Simulation summary

orthorhombic sodium bismuth sulfide (NaBiS2) [Fdd2] by LDA => theoretical band gap 1.12 eV; vs measured: NaBiS2 (alloy, Fm-3m): band gap 1.4 eV (nanostructure, optical absorption)
CoNiCu2 [R-3m] by EAM (force field) => elastic constant C44 58.28 GPa, Poisson's ratio (Hill average) 0.293, longitudinal speed of sound in a polycrystal 5.099 km/s, transverse speed of sound in a polycrystal 2.760 km/s, elastic Debye temperature 407.7 K
tetragonal Hg1 Li2 Si1 Te4 [I-42m] by r²SCAN => elastic constant C33 36.46 GPa, elastic constant C44 12.60 GPa, Poisson's ratio (Hill average) 0.316, longitudinal speed of sound in a polycrystal 2.984 km/s, transverse speed of sound in a polycrystal 1.548 km/s, elastic Debye temperature 164.9 K
tetragonal C1 N1 Ti2 [P4/mmm] by GFN1-xTB (tight binding) => volume 9.5 Å³/atom